hexagonal VCo$_{3}$ intermetallic (P6$_{3}$/mmc) / vdW-DF3-opt2 / cell parameter a 4.936 Å / unit-cell parameter c 12.030 Å; vs measured: a = 5.032, c = 12.27 Å (diffraction)
HgF2 (Fm-3m) / RPBE / cell parameter a 5.741 Å; vs measured: a = 5.54 Å (fluorite type)